In the lab, unstrained InP (F-43m) shows a band gap of 1.42 eV. zinc-blende InP ((001) plane strained biaxially by -1%) was studied in GW (G0W0 from PBE), where its computed direct band gap equals 1.191 eV.
Within HSE06 hybrid DFT, GaBP2 (space group P-4m2, no. 115) (at the lattice parameters of GaBAs2) is found to have a computed direct band gap of 1.749 eV.
As measured, MgGeN2 (Pna21) has a band gap of 4.28 eV (film, optical transmittance). Within HSE06@PBE, MgGeN2 (space group R-3m, no. 166) (+1.6% uniaxial strain parallel to [0001]) is found to have a computed direct band gap of 4.004 eV.
In the lab, SiC (F-43m) shows a smallest direct gap of 6.0 eV (3C, 298 K). zinc-blende SiC was studied in GW (G0W0 from PBE), where its computed direct band gap equals 5.629 eV.
Experimentally, Si (phase not stated) has a smallest direct gap of 3.4 eV (4 K). Within RPBE, lonsdaleite Si is found to have a computed direct band gap of 1.011 eV.
Within DFT (PBE), GaBAs2 (space group P-4m2, no. 115) ((001) plane strained biaxially by +2%) is found to have a computed direct band gap of 0.538 eV.
the calcium magnesium arsenide CaMg2As2 (space group P-3m1, no. 164) (at 3 GPa) was studied in AM05, where its computed direct band gap equals 1.811 eV.
As measured, PbSe (Fm-3m) has a smallest direct gap of 0.29 eV (rocksalt, 300 K, direct). B1 PbSe was studied in LAK, where its computed direct band gap equals 1.178 eV.
calcite LuBO3 (space group R-3c, no. 167) was studied in HSE06@PBE, where its computed direct band gap equals 7.409 eV.
Measurements on ZnSe (wurtzite, P63mc) at ambient pressure find a band gap of 2.79 eV (300 K, direct). wurtzite ZnSe (space group P63mc, no. 186) (at 2 GPa) was studied in mBJ, where its computed direct band gap equals 3.027 eV.
Experiment gives Cu2ZnGeS4 (I-42m) a band gap of 2.25 eV (stannite, 300 K, direct). Within B3LYP, stannite-type Cu2ZnGeS4 is found to have a computed direct band gap of 1.771 eV.
the potassium zinc arsenide KZnAs (space group P63/mmc, no. 194) (uniaxial ε_[0001] = +1.5%, ε_⊥ = 0) was studied in DFT (PBEsol), where its computed direct band gap equals 0.340 eV.
the mercury zinc sulfide HgZn2S3 (space group I-4m2, no. 119) was studied in PBE0@PBE, where its computed direct band gap equals 2.720 eV.
B2NAs (space group P-4m2, no. 115) ((001) plane strained biaxially by -2%) was studied in HSE06 hybrid DFT, where its computed direct band gap equals 0.737 eV.
Within HSE06@PBE, GaAl2PSb2 (space group P3m1, no. 156) is found to have a computed direct band gap of 0.717 eV.
In experiments on AlP (F-43m) at ambient pressure, the smallest direct gap is 3.62 eV (experimental value from Madelung's handbook). Within GW (G0W0 from PBEsol), zinc-blende AlP (at 3 GPa) is found to have a computed direct band gap of 4.428 eV.